Simulation summary

orthorhombic TlI was studied in DFT-r2SCAN, where its volume equals 40 Å³/atom. Measurements on it find a volume of 38.86 Å³/atom (diffraction).

BiPbPt$_3$S$_2$ (R$\bar{3}$m, #166) was studied in DFT-r2SCAN, where its volume equals 22 Å³/atom.